- La2BiTe (space group Fddd): HSE density of states within about 0.4 eV of the Fermi level 0.409 states/eV per atom
- tetragonal spinel ZnV₂O₄, (001) plane strained biaxially by +1%: GGA-PBEsol density of states within about 0.4 eV of the Fermi level 0.642 states/eV per atom, largest spin moment on one atom 1.532 μB, energy relative to the unstrained cell 1.496 meV/atom, mean in-plane stress, positive in tension 2.438 GPa; vs measured: unstrained ZnV2O4 (I41/amd): ordered moment = 0.65 μB (for V, 1.8 K, neutron powder diffraction)
- MgPt₂Ni (space group P4/mmm), magnetic moments reversed on every other (001) plane: r²SCAN density of states within about 0.4 eV of the Fermi level 0.725 states/eV per atom, largest spin moment on one atom 0.874 μB
- Mn₇Pd₉ (space group I4/mmm), (110) plane strained biaxially by +2.4%: GGA-PBEsol (remark: not the ground state) density of states within about 0.4 eV of the Fermi level 0.490 states/eV per atom, spin polarisation near the Fermi level -23.16 %, largest spin moment on one atom 3.927 μB, energy relative to the unstrained cell 11.92 meV/atom, mean in-plane stress, positive in tension 5.645 GPa
- MnCo₂Fe₈ (space group C2/m): GGA-PBEsol density of states within about 0.4 eV of the Fermi level 1.017 states/eV per atom, spin polarisation near the Fermi level 13.93 %, largest spin moment on one atom 2.414 μB
- Mg₃Y₂CuAu (space group C2), C2 configuration: AM05 density of states within about 0.4 eV of the Fermi level 0.631 states/eV per atom
- SnGe₁₁ (space group C222): GGA-PBEsol density of states within about 0.4 eV of the Fermi level 0.051 states/eV per atom
- HfZr₂VN₄ (space group C2), magnetic moments reversed on every other (110) plane: HSE density of states within about 0.4 eV of the Fermi level 0.214 states/eV per atom, largest spin moment on one atom 2.157 μB, energy relative to the ferromagnetic start -32.63 meV per V atom
- Zn5MnPt6 (space group Immm): r²SCAN (remark: not the ground state) density of states within about 0.4 eV of the Fermi level 0.230 states/eV per atom, spin polarisation near the Fermi level -2.35 %, shear modulus (Hill average) 71.80 GPa, Young's modulus (Hill average) 191.7 GPa, largest spin moment on one atom 4.146 μB, Poisson's ratio (Hill average) 0.335
- Pd5Ag2Cu2Sn3 (space group Imm2), -2.4% uniaxial strain along [001]: HSE density of states within about 0.4 eV of the Fermi level 0.298 states/eV per atom
- Mg3MoN3 (space group Cmcm), -0.8% biaxial strain in the (001) plane: rSCAN density of states within about 0.4 eV of the Fermi level 0.083 states/eV per atom
- Na₂Fe₂OSe₂ (space group I4/mmm), parallel spins: GAM density of states within about 0.4 eV of the Fermi level 0.398 states/eV per atom, spin polarisation near the Fermi level -95.31 %, largest spin moment on one atom 3.444 μB; vs measured: Na2Fe2OSe2 (I4/mmm): ordered moment = 3 μB (powder, for Fe, 57Fe Mössbauer hyperfine field extrapolated to 0 K)
- Sb₃Se₃O (space group P6₃/m): TPSS (remark: doubtful) density of states within about 0.4 eV of the Fermi level 0.273 states/eV per atom
- CuNiAl₁₂ (space group R-3): HSE density of states within about 0.4 eV of the Fermi level 0.311 states/eV per atom
- NbW₂Mo₈ (space group C2/m), (001) plane strained biaxially by +2.4%: GGA-PBEsol density of states within about 0.4 eV of the Fermi level 0.586 states/eV per atom, energy relative to the unstrained cell 22.51 meV/atom, mean in-plane stress, positive in tension 9.828 GPa
- MnPd₄CuGa₂ (space group P4/mmm), at a pressure of 6 GPa: r²SCAN density of states within about 0.4 eV of the Fermi level 0.347 states/eV per atom, largest spin moment on one atom 3.905 μB